| crystal | symmetry | case | method | remark | result | experiment |
|---|---|---|---|---|---|---|
| ZrTiSi2 | Pmmn | - | DFT-PBEsol | - | d_max from Zr to its first coordination shell 3.029 Å | - |
| ZnGe2SnO5 | P3m1 | - | rVV10 | without LO-TO splitting | highest optical phonon frequency at Γ 535 cm-1 | - |
| tetragonal BaTiO3 | P4mm | at 5 GPa | PET-OMat-S (machine-learned potential) | - | average volume per atom 13 Å³/atom | BaTiO3 (P4mm) at ambient pressure: volume 12.86 Å³/atom (diffraction) |
| CuAuGa2Se4 | I-4 | - | SevenNet-l3i5 (machine-learned potential) | - | B_0 57 GPa | - |
| Sr3NbHf2O9 | P4/mmm | - | DFT-PBE | doubtful | near-Fermi-level density of states (DOS, window half-width ≈ 0.4 eV) 0.155 states/eV per atom | - |
| FePtPdNi | Pmmm | - | DFT-PBE | doubtful: it includes the strain energy of another functional's geometry | ΔE_f -0.1 eV per atom | - |
| InGaSe2 | P3m1 | -0.75% biaxial strain in the (0001) plane | HSE06@PBE | - | calculated minimum vertical band gap 1.349 eV | - |
| SnCdSTe | Pmn21 | - | SCAN | doubtful: it includes the strain energy of another functional's geometry | ΔE_f -0.3 eV per atom | - |
| 2H-SiGe | - | - | rSCAN | - | calculated minimum vertical band gap 0.760 eV | - |
| MnP | P63/mmc | - | DFT (r2SCAN) | not the ground state | average volume per atom 14 Å³/atom | MnP (Pnma): volume 12.34 Å³/atom (diffraction) |
| SnSi3 | Fmm2 | -0.75% biaxial strain in the (010) plane | DFT-PBE | - | E_strained − E_unstrained 1.148 meV atom⁻¹; average in-plane stress (tensile positive) -0.974 GPa | - |
| Hf2FePt3 | R-3m | - | DFT-PBEsol | - | near-Fermi-level density of states (DOS, window half-width ≈ 0.2 eV) 0.892 states/eV per atom; spin polarization P close to the Fermi level -61.69 %; maximum atom-resolved spin moment 2.208 μB | - |